According to r2SCAN meta-GGA, intermetallic ZrPt$_8$ (I4/mmm) has a volume of 15.7 Å³ per atom.
At the r2SCAN+rVV10 level, the vanadium telluride V$_2$Te$_3$ (R-3c) shows a volume of 24.8 Å³ per atom.
According to r2SCAN+rVV10, Sr$_4$BiAsO (I4mm) has a volume of 29.5 Å³ per atom.
According to r2SCAN meta-GGA, Y$_2$CSe (R-3m) has a volume of 20.2 Å³ per atom.
According to r2SCAN+U, the potassium iron oxide KFeO$_2$ (Immm) has a volume of 16.6 Å³ per atom. As measured, KFeO2 (Pbca) has a volume of 15.55 Å³/atom (diffraction).
At the r2SCAN+rVV10 level, the potassium tin antimonide KSnSb (P6$_3$mc) shows a volume of 35.9 Å³ per atom. Measurements on it find a volume of 35.89 Å³/atom (diffraction).
At the HSEsol level, the copper iron oxide CuFeO$_3$ (R-3) shows a volume of 9.4 Å³ per atom.
According to r2SCAN meta-GGA, Hf4C2O (C2/m) has a volume of 13.9 Å³ per atom.
According to r2SCAN+rVV10, SbSOF$_9$ (Pnma) has a volume of 14.6 Å³ per atom.
According to r2SCAN meta-GGA, the copper aluminum chromium sulfide CuAl$_2$Cr$_3$S$_8$ (R3m) has a volume of 17.5 Å³ per atom.
At the r2SCAN meta-GGA level, La3ZnO6 (Cmc21) shows a volume of 15.9 Å³ per atom.
According to r2SCAN meta-GGA, the hafnium vanadium silicide HfVSi (P4/nmm) has a volume of 15.8 Å³ per atom.
At the revTPSS level, Tm5Co2Ag (I4/mcm) shows a volume of 21.6 Å³ per atom.
According to r2SCAN+rVV10, intermetallic CaIn (I4/mmm) has a volume of 27.8 Å³ per atom.
According to r2SCAN meta-GGA, the europium iridium germanide EuIr$_2$Ge$_2$ (I4/mmm) has a volume of 18.3 Å³ per atom.
According to r2SCAN meta-GGA, intermetallic Fe$_5$Pd$_7$ (C2/m) has a volume of 14.0 Å³ per atom.
At the r2SCAN+rVV10 level, the yttrium silver telluride YAgTe$_2$ (P-42$_1$m) shows a volume of 29.3 Å³ per atom.
According to r2SCAN meta-GGA, Mn24Al5 (I-43m) has a volume of 13.5 Å³ per atom.
According to HSE06 hybrid DFT, the strontium lutetium osmium oxide Sr$_2$LuOsO$_6$ (P2$_1$/c) has a volume of 13.4 Å³ per atom.
According to HSE06 hybrid DFT, Cu$_2$Al$_6$O$_5$(BO$_3$)$_4$ (Cm) has a volume of 10.9 Å³ per atom.
At the r2SCAN meta-GGA level, intermetallic Fe$_3$Co$_4$In (P4/mmm) shows a volume of 12.3 Å³ per atom.
According to r2SCAN meta-GGA, the iron aluminum silicide FeAlSi (I4mm) has a volume of 12.1 Å³ per atom.
At the HSE06 hybrid DFT level, the calcium aluminum arsenide Ca$_3$AlAs$_3$ (Pnma) shows a volume of 24.7 Å³ per atom.
According to r2SCAN meta-GGA, the hafnium selenide HfSe$_3$ (P2$_1$/m) has a volume of 24.6 Å³ per atom.